Computed values

CoNiSi4 (No. 166), dilute solid solution of phosphorus / DFT-r2SCAN / P solution energy E_sol 0.05 eV / heat of solution of phosphorus at its solubility limit 0.52 eV / P-induced volume change per dopant atom -0.7 Å3
Li2MgGeO4 (Pc) / DFT-HSE06 / computed minimum vertical gap between the valence and conduction bands 5.90 eV / computed band-gap energy (incl. SOC) 5.90 eV [lab value: Li2MgGeO4 (orthorhombic Pmn2_1, Pmn21): band gap 5.47 eV (powder, 300 K, diffuse reflectance spectroscopy)]
FeZn (No. 123) / DFT-r2SCAN / ΔEf -0.01 eV atom⁻¹
C49 HfSi2 (Cmcm), (010) surface / RPA, on RPBE's structures / E_ads^RPA(CO) -0.62 eV